According to DFT (PBEsol), GaAlPAs [#156] (+1% equibiaxial strain in (0001), other strain components zero) (remark: doubtful) has a static permittivity of 12.8.

At the DFT (PBE) level, CaCl2 [#225] (in the SrCl2 lattice) shows a static permittivity of 27.9. As measured, unstrained CaCl2 (deformed rutile, Pnnm) has a static permittivity of 10.5.

At the LAK level, Sb2S [#64] (under 2 GPa pressure) shows a density of states within about 0.4 eV of the Fermi level of 0.431 states/eV per atom.

At the DFT (PBEsol) level, MgZnO2 [#26] (uniaxial strain ε = +0.8% along [100]) shows a lowest optical phonon at the zone centre (negative if imaginary) of 100.5 cm⁻¹.

At the DFT (PBE) level, LaLuAl2O6 [I-42m] (+2.4% uniaxial strain along [001]) shows a volume of 10.7 Å³ per atom.

At the PBE0@PBE level, cubic WO3 (uniaxial strain ε = -1.5% along [111]) shows a calculated smallest direct gap of 3.717 eV. Measurements on unstrained WO3 (P21/c) find a smallest direct gap of 3.5 eV (direct optical gap, photoelectrochemical).

According to DFT (PBEsol), SnGeSi2O8 [P3] (at 6 GPa) (remark: doubtful) has a hole mass (harmonic mean over directions) of 1.190 m_e.

At the PET-OMat-S (machine-learned potential) level, RuNiCuAl3 [#99] shows an energy of formation of -0.54 eV per atom.

According to PBE+U, GdNbO4 [C2/c] has an energy of formation of -3.53 eV per atom.

According to DFT (r2SCAN), CoNi2Si6 [Immm] (at 10 GPa) has a density of states within about 0.2 eV of the Fermi level of 0.114 states/eV per atom.

According to optB88-vdW, Ti2N2ClBr [#25] has a hole mass (harmonic mean over directions) of 0.330 m_e.

According to DFT (PBEsol), Cs2SbCl6 [I41/amd] (-1.5% biaxial strain in the (100) plane) has an energy relative to the unstrained cell of 1.078 meV/atom and a mean in-plane stress, positive in tension of -0.332 GPa.

At the MACE-MPA-0 (machine-learned potential) level, Ge7C [#156] shows an elastic constant C44 of 33.16 GPa.

At the DFT (PBE) level, In2AlN3 [#119] shows a shear modulus (Hill average) of 67.79 GPa, a Young's modulus (Hill average) of 175.6 GPa, an elastic constant C11 of 257.4 GPa, an elastic constant C12 of 54.27 GPa and an elastic constant C13 of 117.5 GPa.

According to DFT (PBE), In3Cu5O4 [Pm] has a volume of 17.5 Å³ per atom.

At the DFT (PBE) level, Mg3ZnO4 [#123] (uniaxial strain ε = -3.6% along [001]) shows a lowest optical phonon at the zone centre (negative if imaginary) of 141.8 cm⁻¹ and a mean electronic relative permittivity of 3.634.

At the rev-vdW-DF2 level, TaNiGa2 [#139] shows a calculated band gap of 0.00 eV.

At the PET-MAD-S 1.6 (machine-learned potential) level, a nanosheet of Ga6Te3Se2S (uniaxially strained by +6% along a shortest lattice vector, transverse dimensions unchanged) shows an energy relative to the unstrained cell of 22.19 meV/atom and a uniaxial stress, positive in tension of 3.393 N/m.

At the TPSS level, Co3NiSn2 [#38] shows a density of states within about 0.2 eV of the Fermi level of 1.071 states/eV per atom, a spin polarisation near the Fermi level of -52.45 % and a largest spin moment on one atom of 1.071 μB.

At the SCAN level, In3AlP4 [Amm2] shows a calculated smallest direct gap of 1.319 eV. Experiment gives In3AlP4 (alloy, P63mc) a band gap of 2.05 eV (nanostructure, 300 K, cathodoluminescence).

At the HSE03 level, rock-salt SrSe [Fm-3m] shows a calculated band gap of 2.83 eV. As measured, SrSe (Fm-3m) has a band gap of 3.81 eV (NaCl structure, 2 K, indirect, X-Gamma).

At the DFT (PBE) level, GeZr3O8 [#139] (remark: without LO-TO splitting) shows a top optical phonon of 657 cm⁻¹.

According to DFT (PBEsol), AgLi7O4 [#10] has an energy of formation of -1.43 eV per atom.

At the DFT (PBE) level, Ta3Nb5C8 [#156] (in the Ta3Nb5N8 lattice) shows a density of states within about 0.4 eV of the Fermi level of 0.698 states/eV per atom.